Simulation summary

SnTi₂ (P6₃/mmc) / DFT-LDA / mean atomic volume 17 Å³ per atom; vs lab value: volume 17.81 Å³/atom (diffraction)
Sc₄S (R3̄m), at 1 GPa / HSE06 hybrid DFT / mean atomic volume 22 Å³ per atom
Cd₂BeO₃ (Imm2), -0.8% biaxial strain in the (001) plane / DFT (PBEsol) / mean atomic volume 12 Å³ per atom
chalcopyrite GaCuS₂ (I4̄2d) / DFT (PBEsol) / mean atomic volume 19 Å³ per atom; vs lab value: volume 18.72 Å³/atom (diffraction)
ZnPbBi2 (I-42d) / PET-OMat-S (machine-learned potential) / mean atomic volume 38 Å³ per atom
LiCsTe (Pnma) / r2SCAN meta-GGA / mean atomic volume 40 Å³ per atom
CGeSi₄ (P3m1) / PET-OMAD-S (machine-learned potential) / mean atomic volume 17 Å³ per atom
Ti₂CdC (Cm) / HSE06 hybrid DFT / mean atomic volume 15 Å³ per atom
Cu₄Hg (I4/m) / HSE06 hybrid DFT / mean atomic volume 14 Å³ per atom
Au₂Ca₄SbP (P2/m) / r2SCAN meta-GGA / mean atomic volume 24 Å³ per atom
CaCu5-type Pt₅Sr / BEEF-vdW / mean atomic volume 20 Å³ per atom; vs lab value: volume 18.35 Å³/atom (diffraction)
Ba2LaAgF8 (I4/mmm) / r²SCAN+D4 / mean atomic volume 18 Å³ per atom
HfTl₂Br₆ (C2/m) / r2SCAN meta-GGA / mean atomic volume 33 Å³ per atom
HfCaNa₂Te₄ (P2/m), -2.4% biaxial strain in the (001) plane / PET-OMAD-S (machine-learned potential) / mean atomic volume 29 Å³ per atom
Ti4InO2S (P-6m2) / r²SCAN+rVV10 / mean atomic volume 13 Å³ per atom
YZrN2 (R-3m) / optB86b-vdW / mean atomic volume 13 Å³ per atom
Ga₆PdCe (P4/mmm) / optPBE-vdW / mean atomic volume 19 Å³ per atom
V2GaN (R-3m) / r2SCAN meta-GGA / mean atomic volume 12 Å³ per atom
Hg₃BeS₄ (I4̄2m) / PET-OMAD-S (machine-learned potential) / mean atomic volume 22 Å³ per atom
PtIr₃ (P4/mmm) / DFT (PBEsol) / mean atomic volume 14 Å³ per atom
Bi₃SbTe₆ (Cm) / vdW-DF2 / mean atomic volume 40 Å³ per atom
CuAuSrSi₂ (I4̄m2), -1.6% uniaxial strain along [001] / MS0 / mean atomic volume 18 Å³ per atom
Al₅CuLa (P4/mmm) / r2SCAN meta-GGA / mean atomic volume 19 Å³ per atom
CuAu₂SbSe₄ (I4̄2m), at 1.5 GPa / r2SCAN meta-GGA / mean atomic volume 25 Å³ per atom